Simulation summary

* YVO4 (space group I41/amd): PET-OMAD-S (machine-learned potential) elastic constant C44 43.21 GPa, Poisson's ratio (Hill average) 0.335, longitudinal speed of sound in a polycrystal 6.814 km/s, transverse speed of sound in a polycrystal 3.396 km/s, elastic Debye temperature 480.9 K; vs measured: C44 = 48.3 GPa; YVO4 (I41/amd): Poisson's ratio = 0.33 (single crystal, Nd-doped)
* tetragonal Ta3WMo2 (space group P4/mmm): PET-OMat-S (machine-learned potential) elastic constant C44 48.46 GPa, Poisson's ratio (Hill average) 0.374, longitudinal speed of sound in a polycrystal 4.537 km/s, transverse speed of sound in a polycrystal 2.033 km/s, elastic Debye temperature 265.9 K